DFT results

| Crystal | Space group | System | Functional | Remark | Result | experiment |
|---|---|---|---|---|---|---|
| cubic Ge₃N₄ (germanium(IV) nitride) | I4̄3d | - | GLLB-SC | - | computed Eg^dir 2.906 eV | - |
| monoclinic Ta₃NbO₁₀ | Pm | under +3% shear between [100] and [001] | PBE | doubtful: the differences between the cells may be largely numerical noise or rounding | direction-averaged hole mass mh (harmonic mean) 2.168 m_0 | - |
| rhombohedral K₄CrPtF₁₂ | R3̄m | biaxial ε∥ = +1%, (0001) plane | r²SCAN | - | average volume per atom 15.5 Å³ per atom | - |
| hexagonal ScMn₆Ge₆ | P6/mmm | under uniaxial strain of +3% in the [11̄00] direction | PBEsol | - | average DOS within approximately ±0.4 eV of the Fermi level 0.557 states/eV per atom; spin polarisation of the electronic states near the Fermi level 3.15 %; maximum spin magnetic moment on a single atom 2.065 Bohr magnetons | ScMn6Ge6 (P6/mmm): ordered moment = 2.12 μB (for Mn, at 1.5 K, by neutron diffraction, on a powder) |
| rhombohedral Mg₆ZnS₇ | R3̄m | - | PBE | - | cell parameter a 3.687 Å; c-axis lattice parameter 63.16 Å; ρ 2.918 g/cm^3; nearest-neighbor distance averaged over all atoms 2.602 Å; shortest S nearest-neighbour distance 2.571 Å; longest center-to-vertex distance in the S coordination polyhedron 2.619 Å | - |
| hexagonal InAlSb₂ | P6̄m2 | - | PBEsol | - | average DOS within approximately ±0.2 eV of the Fermi level 0.652 states/eV per atom; Fermi velocity averaged over the Fermi surface 5.799 10⁵ m/s | - |
| AlB2-type zirconium diboride | P6/mmm | uniaxial ε_[112̄0] = +3.6%, ε⊥ = 0 | LDA | - | average DOS within approximately ±0.2 eV of the Fermi level 0.109 states/eV per atom | - |
| orthorhombic FeNbO₄ (iron orthoniobate) | Cmmm | - | PBEsol | not the ground state | net magnetization 0.81 Bohr magnetons per atom | - |
| trigonal NbHfSTe₃ | P3m1 | - | vdW-DF-cx | - | average DOS within approximately ±0.2 eV of the Fermi level 0.630 states/eV per atom | - |
| orthorhombic AlTaO₄ (aluminium tantalate) | Cmc2₁ | biaxial ε∥ = +2.25%, (001) plane | PBEsol | - | longest center-to-vertex distance in the Al coordination polyhedron 1.938 Å; strain perpendicular to the (001) plane -2.453 % | - |
| rutile stannic oxide | P4₂/mnm | biaxial ε∥ = -0.8%, (001) plane | rigid-ion Morse (force field) | - | E_strain 1.979 meV/atom; average in-plane stress (tensile positive) -3.345 GPa | - |
| cubic ZnCd₃S₄ | P4̄3m | - | PBEsol | - | ρ 4.731 g/cm^3; nearest-neighbor distance averaged over all atoms 2.408 Å; cell parameter a 5.712 Å; average of the 4 shortest interatomic distances from the S site 2.476 Å | - |
| hexagonal HfTaFe₄ | P6₃mc | +1.5% (0001) biaxial strain, out-of-plane dimension fixed | PBE | - | nearest-neighbor distance averaged over all atoms 2.578 Å; shortest Hf nearest-neighbour distance 2.847 Å; longest center-to-vertex distance in the Hf coordination polyhedron 3.011 Å | - |
| rhombohedral HfSSe | R3m | - | rev-vdW-DF2 | - | average volume per atom 23.4 Å³ per atom | - |
| trigonal Ga₂AlP₃ | P3m1 | - | GW (G0W0@PBE) | - | computed Eg^dir 2.764 eV | - |
| rhombohedral Zr₂Nb₃N₅ | R3̄m | pressurized to 1.5 GPa | PBE | doubtful | average DOS within approximately ±0.2 eV of the Fermi level 0.464 states/eV per atom | - |
| tetragonal Nb₂O₅ (niobium(V) oxide) | I4/mmm | - | PBEsol | - | average volume per atom 18.7 Å³ per atom | Nb2O5 (C2/c): volume = 11.91 Å³/atom (diffraction) |
| trigonal PtPdTe₂Se₂ | P3m1 | under uniaxial strain of +3% in the [112̄0] direction | PBEsol | - | average DOS within approximately ±0.4 eV of the Fermi level 0.379 states/eV per atom; E_strain 6.406 meV/atom; applied uniaxial stress (σ > 0 for tension) 3.205 GPa | - |
| cubic Rb₂AgInBr₆ | Fm3̄m | in the unit cell of Cs₂AgInBr₆ | PBEsol | - | nearest-neighbor distance averaged over all atoms 2.934 Å; average of the 12 shortest interatomic distances from the Rb site 3.860 Å | - |
| rhombohedral bismuth(III) selenide | - | biaxial ε∥ = -1%, (0001) plane | PBE+D3(BJ) | - | E_strain 1.514 meV/atom; average in-plane stress (tensile positive) -0.857 GPa | - |
| MgZn2O3 | P3m1 | - | SCAN | - | computed E_gap 1.62 eV | MgZn2O3 (alloy, P63mc): band gap = 3.99 eV (film, optical transmission) |
| NbTi5O12 | C2/m | -1.6% biaxial strain in the (001) plane | PBE | doubtful: the average over energy may be far from the value at the Fermi level itself, and can even change the other way | average DOS within approximately ±0.4 eV of the Fermi level 0.276 states/eV per atom | - |
| monoclinic HfPtS₄ | P2/m | under uniaxial strain of +1.6% in the [001] direction | GW (G0W0@PBE) | doubtful: the step to a band edge, which was taken from another method's bands, may not hold here | computed Eg^dir 1.497 eV | - |
| monoclinic InGaSeTe | Cm | biaxial ε∥ = +0.75%, (100) plane | PET-OMAD-S+D3(BJ) (machine-learned potential) | - | average volume per atom 27.9 Å³ per atom | - |